First-principles data

* In5Sb3S3 [Pmm2]: HSE06 hybrid DFT calculated lowest direct band-gap energy E_dir 0.350 eV, median of the energy distribution of optical transitions 4.047 eV
* tetragonal ordered In0.8Ga0.2As [I-4], on the lattice of In4GaP5: HSE06 hybrid DFT calculated lowest direct band-gap energy E_dir 1.207 eV [measured: In0.8Ga0.2As (alloy, zinc blende, F-43m): band gap 0.52 eV (film, 300 K, photoluminescence)]
* rhombohedral C12H12CrO6 [R3]: RS-DDH calculated lowest direct band-gap energy E_dir 5.881 eV
* C4H4FN3O [P21/c], at 6 GPa: DD-r2SCANH calculated lowest direct band-gap energy E_dir 5.768 eV
* orthorhombic ordered In0.2Al0.8N [Imm2]: DD-PBE0 calculated lowest direct band-gap energy E_dir 3.683 eV [measured: In0.2Al0.8N (alloy, P63mc): band gap 4.24 eV (film, along c, 300 K, spectroscopic ellipsometry)]
* monoclinic ordered Mg0.25Hg0.75S [C2/m]: GW (G₀W₀@r2SCAN) calculated lowest direct band-gap energy E_dir 1.844 eV
* Rb2CaSe2O8 [R-3m], on the lattice of Rb2PbSe2O8: HSE06 hybrid DFT calculated lowest direct band-gap energy E_dir 5.873 eV, G_Hill 14.22 GPa, Young's modulus E in the Hill approximation 36.47 GPa, elastic stiffness constant C11 55.11 GPa, elastic stiffness constant C12 27.38 GPa, elastic stiffness constant C13 11.54 GPa
* monoclinic CoI3 [C2/m]: EV93 calculated lowest direct band-gap energy E_dir 0.854 eV
* tetragonal Sr2Ca2Sb2S [I4/mmm]: TPSSh calculated lowest direct band-gap energy E_dir 1.662 eV
* zircon-type YbAsO4, +3% uniaxial strain along [001], other dimensions held: HSE12 (remark: 4f levels left out) calculated lowest direct band-gap energy E_dir 6.270 eV
* orthorhombic C6H18AlCl3N2 [Pnma], +1% uniaxial strain along [100]: HSE06+D3 calculated lowest direct band-gap energy E_dir 7.422 eV, strain energy Es -0.012 meV per atom, axial stress under uniaxial loading (tensile positive) 0.055 GPa
* trigonal ordered Ga0.5Al0.5As [P3m1]: HSE06 hybrid DFT calculated lowest direct band-gap energy E_dir 1.624 eV